Computed values

We ran r2SCAN on ScTa₆Sn₆ [P6/mmm] and found that its partial DOS of Sc 3d states at EF per eV and Sc atom is 0.18, its partial DOS of Ta 5d states at EF per eV and Ta atom is 0.23, its partial DOS of Sn 5s states at EF per eV and Sn atom is 0.009 and its partial DOS of Sn 5p states at EF per eV and Sn atom is 0.060.
We ran r2SCAN on MgAuIn2 [Cmcm] and found that its calculated Eg^SOC is 0.00 eV.
We ran HSE06 on La₂NICl₂ [C2/m] and found that its calculated energy band gap is 2.98 eV.
When MgTiIn2 [P4/mmm] is calculated with r2SCAN, the absolute value of eQV_zz/h at the titanium nucleus is 15.2 MHz, the highest pure quadrupole resonance frequency of titanium is 3.20 MHz, the EFG tensor eigenvalue Vzz for In is -8.86 ×10²¹ V/m², the EFG asymmetry (In) is 0.12, the absolute value of eQV_zz/h at the indium nucleus is 165 MHz and the highest pure quadrupole resonance frequency of indium is 27.5 MHz.
We ran r2SCAN on BaGdO₃ [R3̄c] and found that its real part of the dielectric function at 633 nm is -1.5 and its imaginary part of the dielectric constant at a wavelength of 633 nm is 1.5.
When Pt₅AuSi [P4/mmm] is calculated with r2SCAN, the reflectivity at 450 nm is 55 %, the reflectivity at 550 nm is 64 %, the reflectivity at 633 nm is 65 % and the reflectivity at 650 nm is 65 %.
When α-Bi(SeO₃)Cl is calculated with r2SCAN, the volume per atom is 18.8 Å³/atom. In experiments on Bi(SeO3)Cl (Pna21), the volume is 18.27 Å³/atom (diffraction).
When PtGeBi [P2₁3] is calculated with r2SCAN, the density of states at the Fermi energy is 0.43 per eV per atom.
When Sc2FeAlC [P4/mmm] is calculated with r2SCAN, the distance between the nearest iron and carbon atoms is 1.87 Å, the distance between the nearest scandium and carbon atoms is 2.28 Å and the distance between the nearest scandium and aluminum atoms is 2.95 Å.
We ran r2SCAN on La₃Ag₂Al₉ [Immm] and found that its real part of the dielectric function at 633 nm is -2.1 and its imaginary part of the dielectric constant at a wavelength of 633 nm is 29.
We ran r2SCAN+rVV10 on C10H21NO3 [P21] and found that its C 2p electron count per atom (filled states) is 2.9, its band center ε_2p − E_VBM of occupied C states is -4.33 eV, its H 1s electron count per atom (filled states) is 0.7, its band center ε_1s − E_VBM of occupied H states is -4.88 eV, its O 2p electron count per atom (filled states) is 4.8 and its band center ε_2p − E_VBM of occupied O states is -2.52 eV.
When Li7CoN4 [P42/nmc] is calculated with r2SCAN, the average QTAIM atomic volume of Li is 3.0 Å^3, the average QTAIM atomic volume of Co is 9.1 Å^3 and the average QTAIM atomic volume of N is 18.9 Å^3.
When La2MnIr3 [R-3m] is calculated with r2SCAN, the absolute local spin moment on Mn including SOC is 3.58 μB.
We ran r2SCAN on IrPtZn2 [P4/mmm] and found that its G-modulus is 79.9 GPa, its elastic modulus is 213 GPa, its negative ratio of transverse to axial strain is 0.34, its mass density is 15.6 g/cm3, its hydrostatic bulk modulus is 215 GPa and its elastic anisotropy (universal index) is 1.2.
We ran r2SCAN+rVV10 on Hg₃HfS₂Cl₆ [P2₁/c] and found that its volume per atom is 25.8 Å³/atom.
When BaSnVF6 [P1] is calculated with r2SCAN+U, the electron effective mass me* (8° off the b-axis) is 0.76 m_0, the electron effective mass at 11° from the normal to the ab plane is 1.3 m_0 and the electron effective mass at 10° from the a axis is 4.6 m_0.
We ran r2SCAN on γ-antimony trioxide and found that its volume per atom is 17.4 Å³/atom. As measured, Sb2O3 (Fd-3m) has a volume of 17.10 Å³/atom (diffraction).
When ScHfSi₄ [Amm2] is calculated with r2SCAN, the density of states at the Fermi energy is 0.25 per eV per atom.
We ran r2SCAN+rVV10 on C₈H₈CdN₄S₂ [C2/c] and found that its Cd 4d electron count per atom (filled states) is 10, its band center ε_4d − E_VBM of occupied Cd states is -7.43 eV, its C 2p electron count per atom (filled states) is 2.6, its band center ε_2p − E_VBM of occupied C states is -4.77 eV, its N 2p electron count per atom (filled states) is 3.9 and its band center ε_2p − E_VBM of occupied N states is -4.92 eV.
When FeCo3 [P4/mmm] is calculated with r2SCAN, the heat of formation is 0.00 eV atom⁻¹.
We ran r2SCAN + spin-orbit coupling on SrBiCuSe₃ [P2₁/m] and found that its hole-band spin splitting is 0.00 meV, its valence-band spin-splitting strength αv is 0.00 eV Å, its conduction band spin-splitting energy is 0.00 meV and its k-linear conduction-band spin-splitting coefficient is 0.00 eV Å.
When CaHfAsP [R3m] is calculated with r2SCAN, the density of states at the Fermi energy including spin-orbit interaction is 0.11 per eV per atom.
When Sr3P2O2S6 [P-3m1] is calculated with HSE06, the calculated energy band gap is 2.83 eV.
We ran r2SCAN+U on MnMoO₃(SeO₃)·H₂O [P1̄] and found that its E_hull is 0.0 meV/atom and its mass density is 4.00 g/cm3.